Computed values

With DFT (PBEsol), we obtain for Ge$_{2}$ZrSnO$_{6}$ in R3m, #160 (at 3 GPa) a (V − V$_{0}$)/V$_{0}$ of -2.522 %. Calculations on a sheet of SbVSe4 with DFT-LDA yield a vacuum work function of 5.34 eV. Calculations on VNb$_{2}$Ti$_{3}$N$_{6}$ in Amm2, #38 ((001)-plane biaxial strain: -1.5%) with PET-OMat-S (machine-learned potential) yield an atomic volume of 9.7 Å3/atom. Calculations on InAgK$_{2}$F$_{6}$ in Fm-3m, #225 with PET-OMat-S+D3(BJ) (machine-learned potential) (remark: without LO-TO splitting) yield a top zone-centre optical mode of 495 cm-1. In the lab, As2Te3 (C2/m) shows a volume of 28.47 Å³/atom (diffraction). With rVV10, we obtain for α-As$_{2}$Te$_{3}$ an atomic volume of 30.4 Å3/atom. With GLLB-SC, we obtain for inverse spinel SnZn$_{2}$O$_{4}$ in Imma, #74 (remark: doubtful) a hole eff. mass (directional harmonic avg.) of 2.117 m₀. Measurements on HfC (Fm-3m) find a shear modulus of 193 GPa (300 K), a Young's modulus of 400 GPa (293 K), a C11 of 500 GPa, a C12 of 114 GPa (B1 NaCl, 298 K) and a C44 of 180 GPa (B1 NaCl, 298 K). Calculations on rock-salt HfC in Fm-3m, #225 with DFT-LDA yield a DOS near E$_{F}$ (about ±0.2 eV) of 0.142 states/eV per atom, a shear modulus (VRH average) of 202.3 GPa, a VRH Young's modulus of 485.8 GPa, a single-crystal elastic constant C11 of 587.9 GPa, a single-crystal elastic constant C12 of 111.9 GPa and a single-crystal elastic constant C44 of 181.4 GPa. With DFT (PBE), we obtain for Ag$_{4}$NaBr$_{5}$ in C2/m, #12 ((001)-plane biaxial strain: +0.8%) (remark: doubtful) a hole eff. mass (directional harmonic avg.) of 0.773 m₀. Calculations on SnGeSi in P-3m1, #164 ([11-20] axis strained uniaxially by -1.5%) with DFT (PBEsol) yield a DOS near E$_{F}$ (about ±0.2 eV) of 0.061 states/eV per atom. Calculations on MoNb$_{3}$O$_{8}$ in C222, #21 with BLYP yield a DOS near E$_{F}$ (about ±0.4 eV) of 0.176 states/eV per atom. With HSE06 hybrid DFT, we obtain for BiSbTe$_{3}$ in Cm, #8 a computed bandgap energy of 0.33 eV. Calculations on GaAl2 in P-3m1 (-2.4% biaxial strain in the (0001) plane) with PET-OMat-S (machine-learned potential) yield an energy relative to the unstrained structure of 4.368 meV atom⁻¹ and an average in-plane stress (σ$_{xx}$ + σ$_{yy}$)/2 (tensile > 0) of -1.886 GPa. Calculations on Al$_{2}$YLaO$_{6}$ in P4/mmm, #123 with DFT (PBE) yield a conduction-band effective mass of 0.52 m₀. Calculations on SnGe in Pmma (+2.25% shear strain between [100] and [010]) with r2SCAN meta-GGA yield a wavenumber of the lowest-lying optical phonon at the Brillouin zone centre (negative if imaginary) of 53.51 cm-1. With DFT-LDA, we obtain for a two-dimensional crystal of Mo$_{3}$SSe$_{3}$Te$_{2}$ (under an in-plane biaxial strain of +0.5%) (remark: doubtful) a conduction band minimum below the vacuum level of 4.00 eV. With DFT (PBEsol), we obtain for Mn$_{2}$STe in Pm, #6 (uniaxial ε_[100] = +1.5%, ε$_{⊥}$ = 0) an average nearest-neighbor distance ⟨d$_{NN}$⟩ of 2.377 angstrom, a d$_{min}$(Mn–first shell) of 2.274 angstrom and a distance from Mn to its farthest first-shell neighbor of 2.341 angstrom. With DFT (PBEsol), we obtain for cubic perovskite NbKO$_{3}$ ([111] axis strained uniaxially by -1.2%) an energy relative to the unstrained structure of 1.492 meV atom⁻¹ and a uniaxial stress σ (positive in tension) of -2.960 GPa. Calculations on a sheet of Ga4N3Cl3 (-1% uniaxial strain along a shortest lattice vector) with PET-OMat-S+D3(BJ) (machine-learned potential) yield an energy relative to the unstrained structure of 1.031 meV atom⁻¹ and a 2D uniaxial stress σ (positive in tension) of -1.273 N/m. Calculations on a two-dimensional crystal of Zr$_{3}$S$_{2}$Se$_{4}$ (in the Sn$_{3}$S$_{2}$Se$_{4}$ lattice) with DFT-LDA yield a conduction band minimum below the vacuum level of 5.36 eV. Calculations on HfNbW2Mo4 in P4/mmm with AM05 (remark: doubtful: it includes the strain energy of another functional's geometry) yield a ΔH$_{f}$ of -0.08 eV per atom. In experiments on unstrained WNiO4 (P2/c), the volume is 10.65 Å³/atom (diffraction). With DFT (PBEsol), we obtain for WNiO$_{4}$ in P2/c, #13 ([100] axis strained uniaxially by +1%) (remark: not the ground state) an atomic volume of 10.4 Å3/atom. With DFT-LDA, we obtain for ZnCdSe$_{2}$ in R3m, #160 ((0001)-plane biaxial strain: +1%) an atomic volume of 24.7 Å3/atom. Measurements on unstrained MoWS4 (alloy, P63/mmc) find a band gap of 1.4 eV (photoluminescence at ambient conditions). Calculations on MoWS$_{4}$ in P-6m2, #187 (uniaxial ε_[1-100] = +2%, ε$_{⊥}$ = 0) with PBE0@PBE yield a computed bandgap energy of 1.95 eV. Calculations on Si3As4 in P-43m with r²SCAN+SOC yield a VRH Poisson's ratio of 0.216, an aggregate compressional wave velocity V$_{P}$ of 5.525 km s⁻¹, a polycrystalline shear wave velocity of 3.324 km s⁻¹ and a Debye temperature Θ$_{D}$ from the average sound velocity of 393.1 K. With DFT-LDA, we obtain for TeBr$_{2}$ in P4$_{2}$/mnm, #136 a hole eff. mass (directional harmonic avg.) of 0.664 m₀. Calculations on NaCrMn3O8 in P-1 with r2SCAN meta-GGA (remark: doubtful) yield a hole eff. mass (directional harmonic avg.) of 2.449 m₀. Calculations on Ga2AlAs3 in P3m1 (+2.4% biaxial strain in the (0001) plane, other dimensions held) with HSE06@PBE yield a computed direct band gap of 1.056 eV. With r2SCAN meta-GGA, we obtain for Mn3Sn2O9 in Cc a max. atomic spin moment m$_{s}$ of 3.640 μB. Calculations on BaSrHfTiO6 in F-43m with MACE-MPA-0 (machine-learned potential) (remark: without LO-TO splitting) yield a top zone-centre optical mode of 780 cm-1. With DFT (PBE), we obtain for SnPdMgLi in F-43m, #216 a DOS near E$_{F}$ (about ±0.2 eV) of 0.278 states/eV per atom, an average band velocity magnitude at E$_{F}$ of 9.583 10⁵ m/s, a shear modulus (VRH average) of 37.82 GPa, a VRH Young's modulus of 97.11 GPa, a single-crystal elastic constant C11 of 97.79 GPa and a single-crystal elastic constant C12 of 63.37 GPa. With PET-OMat-S (machine-learned potential), we obtain for ZnHgCdTe$_{3}$ in Cc, #9 a polycrystalline shear wave velocity of 1.591 km s⁻¹ and a Debye temperature Θ$_{D}$ from the average sound velocity of 163.4 K. With SevenNet-l3i5 (machine-learned potential), we obtain for SnSi$_{5}$C$_{6}$ in Cm, #8 (-3% equibiaxial strain in (001), other strain components zero) an energy relative to the unstrained structure of 34.37 meV atom⁻¹ and an average in-plane stress (σ$_{xx}$ + σ$_{yy}$)/2 (tensile > 0) of -17.38 GPa.